Simulation summary

At the PET-OMAD-S (machine-learned potential) level, GeSe2O6 (P2_1/c) shows a volume per atom of 14 Å³/atom.

At the PBE level, SiC (Amm2) (at a (001) biaxial strain of +3%, indices referred to the ordered structure's axes) shows a calculated largest energy gap near the Fermi level of 0.335 eV and a calculated HOMO-LUMO gap of 0.335 eV. Experiment gives unstrained SiC (6H, P63mc) a band gap of 2.9 eV (298 K).

At the LDA level, a (110)-oriented MnAu4 surface (I4/m) (13.6 Å thick layer) shows an electronic DOS in a window of about ±0.2 eV centered on the Fermi energy of 0.407 states/eV per atom, a near-E_F spin polarization of -27.67 % and a largest atomic spin magnetic moment of 3.931 μ_B.

According to revPBE, the (111) surface of Ti3Sn (Pm-3m) (4.8 Å film) has a work function Φ of 3.7 eV.

At the LDA level, HfTi (C2/m) shows an electronic DOS in a window of about ±0.4 eV centered on the Fermi energy of 1.232 states/eV per atom.

At the r2SCAN+D3(BJ) level, Mo2Se3Te (P3m1) shows a calculated largest energy gap near the Fermi level of 0.745 eV and a calculated HOMO-LUMO gap of 0.745 eV. Measurements on Mo2Se3Te (alloy, P63/mmc) find an optical gap of 1.42 eV (1 layer, photoluminescence peak).

At the LDA level, a (100) slab of WNb (thickness: approx. 10 Å) shows an electronic DOS in a window of about ±0.2 eV centered on the Fermi energy of 1.215 states/eV per atom.

According to rev-vdW-DF2, PtSeTe (P3m1) has a unit-cell parameter a of 3.940 Å and a c lattice constant of 5.047 Å.